With r²SCAN+U+rVV10, we obtain for MgCo2Cl6 (Pnnm) a largest atomic moment of 2.67 μB, a magnetisation of 0.00 T and a lead of parallel spins over the best other order of -15 meV per magnetic atom.
With r2SCAN, we obtain for RbLiBa₂SCl₄ (I4/mcm, #140) a theoretical band gap of 3.29 eV.
With r2SCAN, we obtain for ZnMnF₄ (I4₁md, #109) a lead of parallel spins over the best other order of -16 meV per magnetic atom.
Calculations on TaMoSe4 (Pm) with r²SCAN+rVV10 yield an energy of formation of -0.83 eV/atom.
With r²SCAN+rVV10, we obtain for CsCuO (Cmcm, #63) a volume of 25.2 Å³/atom. Experiment gives it a volume of 25.60 Å³/atom (diffraction).
Calculations on Ba₂MgF₆ (Fm-3m, #225) with r²SCAN0 yield a net moment of 0.00 μB/atom.
With r2SCAN, we obtain for Fe₂N (P-1, #2) a volume of 10.2 Å³/atom. Experiment gives Fe2N (P-31m) a volume of 9.75 Å³/atom (diffraction).
Calculations on La₃YMg₂Hf₂O₁₂ (P1, #1) with r2SCAN yield a density of 7.10 g/cm³, an energy above competing phases of 25 meV/atom and a cohesive energy of 6.94 eV/atom.
Calculations on PbBiTh₄N₄ (P4/mmm, #123) with PBEsol, harmonic yield a lowest optical phonon at Γ (negative if imaginary) by PBEsol of 27 cm⁻¹, a highest phonon at Γ without the LO shift by PBEsol of 550 cm⁻¹, a lowest phonon among the waves that double the cell (negative if imaginary) by PBEsol of -26 cm⁻¹, a most imaginary phonon (negative, or 0 if there is none) by PBEsol of -26 cm⁻¹ and a top of the phonon spectrum by PBEsol of 658 cm⁻¹.
Calculations on La3MgN (Pm-3m) with r2SCAN yield a volume of 27.8 Å³/atom.
Calculations on AsCl5 (P1) with r²SCAN+D3 yield a theoretical least direct gap of 1.23 eV.
With r²SCAN+U, we obtain for LiNiCrF₆ (P4₂nm, #102) a theoretical least direct gap of 3.81 eV.